Calculated properties

With SevenNet-l3i5 (machine-learned potential), we obtain for BaTeF6 [C2/m, no. 12] (on the lattice of SrTeF6) a lowest zone-center optical phonon frequency (negative if imaginary) of -38.87 1/cm.
Calculations on Cs3NaMoWO8 [P3m1, no. 156] with PET-OMAD-S (machine-learned potential) yield a modulus of rigidity (Hill average) of 12.00 GPa, an E_Hill of 31.03 GPa, a Γ-point frequency of the computational cell's topmost phonon branch of 919.8 1/cm, an excess enthalpy over a mechanical mixture of P-3m1 Cs3NaMo2O8 and P-3m1 Cs3NaW2O8 of -0.021 meV/atom, a Poisson's ratio (Hill) of 0.293 and a polycrystalline P-wave velocity of 2.896 km s⁻¹.
With MACE-MPA-0 (machine-learned potential), we obtain for SiGe [R-3m] a cell volume per atom of 21.7 Å^3/atom.
With r²SCAN, we obtain for MgPtPdAu [Pmmm] a calculated energy band gap of 0.00 eV.
Calculations on TaNb2W2V [Cmmm, no. 65] with r²SCAN yield a λep of 0.719 and an electronic mean free path ℓ at 300 K of 5.116 nm.
Calculations on Ag2Al [Cmcm, no. 63] with LDA yield a cell volume per atom of 15.6 Å^3/atom.
Calculations on Ta2WSi2 [P4/mbm, no. 127] with HSE06 yield an electronic density of states near the Fermi level (within about 0.2 eV) of 0.389 states/eV per atom.
With r²SCAN, we obtain for ZnCd4SSe4 [Imm2, no. 44] a lowest zone-center optical phonon frequency (negative if imaginary) of 34.39 1/cm.
With PBEsol, we obtain for W3Te [Pm-3n, no. 223] a Poisson's ratio (Hill) of 0.361, a polycrystalline P-wave velocity of 4.539 km s⁻¹, a polycrystalline shear wave velocity of 2.115 km s⁻¹ and a Debye temperature from elastic wave velocities of 277.2 K.
With HSE06, we obtain for Sr2CaIn3Bi6 [C2/m, no. 12] (+1.5% shear strain between [001] and [010]) an electronic density of states near the Fermi level (within about 0.4 eV) of 0.386 states/eV per atom, an E_strained − E_unstrained of 0.247 meV/atom and a shear stress τ of 0.184 GPa.
With r²SCAN, we obtain for Sr2InSi [C2, no. 5] a cell volume per atom of 32.1 Å^3/atom.
With PBEsol, we obtain for SnPbGe2Si2 [P-1, no. 2] a bulk modulus B of 57 GPa.
With HSE06, we obtain for LaPt4Pd [F-43m] a bulk modulus B of 176 GPa.
With PBEsol, we obtain for caesium silver bismuth chloride double perovskite [Fm-3m, no. 225] (-0.8% biaxial strain in the (001) plane) (remark: without LO-TO splitting) a highest Γ-point phonon frequency of 278 1/cm. As measured, unstrained Cs2AgBiCl6 (Fm-3m) has a highest zone-centre phonon of 280 cm⁻¹ (single crystal, Raman spectroscopy at 532 nm).
With r²SCAN, we obtain for SrY2O4 [Pnma] a static dielectric constant κ of 18.7. In the lab, SrY2O4 (Pnma) shows a static permittivity of 15.4 (polycrystal, microwave measurement at 11 GHz).
Calculations on Ti6WO12 [R-3, no. 148] with r²SCAN yield a cell volume per atom of 10.3 Å^3/atom.
With HSE06, we obtain for Ga4Al3PAs6 [R3m, no. 160] (+3% uniaxial strain along [0001]) a calculated Eg^dir of 1.585 eV, an E_strained − E_unstrained of 8.774 meV/atom and a longitudinal stress in uniaxial tension (+) or compression (−) of 4.129 GPa.
With r²SCAN-L, we obtain for CsAlC2O6 [R-3] a cell volume per atom of 13.1 Å^3/atom.
Calculations on normal spinel Zn2SnO4 [Fd-3m] (on the lattice of Zn2PbO4) with MACE-MPA-0 (machine-learned potential) (remark: without LO-TO splitting) yield a highest Γ-point phonon frequency of 576 1/cm. In the lab, unstrained Zn2SnO4 (inverse spinel, Fd-3m) shows a highest zone-centre phonon of 667 cm⁻¹ (ceramic, 300 K, Raman spectroscopy).
With HSE06, we obtain for RhSn2 [I4/mcm, no. 140] (+3% biaxial strain in the (110) plane, other dimensions held) (remark: without LO-TO splitting) a highest Γ-point phonon frequency of 200 1/cm.
With PBEsol, we obtain for ZrIrBi [F-43m, no. 216] an average electron effective mass of 0.07 m_0.
Calculations on Na2SiGeH6 [Pm] with PBEsol (remark: without LO-TO splitting) yield a highest Γ-point phonon frequency of 1842 1/cm.
With PBEsol, we obtain for NaZn2GaO4 [I-42m, no. 121] (+2% biaxial strain in the (110) plane) a static dielectric constant κ of 8.3.
With r²SCAN, we obtain for ZrCuIn [P6_3/mmc, no. 194] (on the lattice of ZrAuIn) an average nearest-neighbor distance of 2.872 Å and a mean distance d_avg of the 11 nearest atoms from the Cu site of 3.044 Å.
Calculations on Sc6InN7 [Immm, no. 71] with HSE06 yield a calculated energy band gap of 1.41 eV.
With r²SCAN, we obtain for ScSbO4 [C2/m] a lowest zone-center optical phonon frequency (negative if imaginary) of 104.3 1/cm, a mean clamped-ion dielectric constant of 3.654 and a static refractive index n(0) averaged over directions of 1.911.
Calculations on Ag5AlF8 [C2/m] with r²SCAN (remark: doubtful) yield a mean clamped-ion dielectric constant of 3.020 and a static refractive index n(0) averaged over directions of 1.738.
With HSE06, we obtain for K2NiF2Br2 [C2/m] (remark: doubtful: two programs disagree under PBEsol) a calculated energy band gap of 4.06 eV.
Calculations on Al4NSb3 [I-42m, no. 121] (+4.5% uniaxial strain along [110]) with r²SCAN yield an E_strained − E_unstrained of 14.20 meV/atom and a longitudinal stress in uniaxial tension (+) or compression (−) of 4.255 GPa.
With r²SCAN+D3(BJ), we obtain for Si7C [P-4m2, no. 115] (at 5 GPa) an electronic density of states near the Fermi level (within about 0.2 eV) of 0.031 states/eV per atom.
With LDA, we obtain for Pb5Si2C [P3m1, no. 156] (remark: doubtful) an electronic density of states near the Fermi level (within about 0.2 eV) of 0.395 states/eV per atom.
Calculations on Sn3Ge3SeS3Te2 [Cm] with PBEsol yield a cell volume per atom of 24.5 Å^3/atom.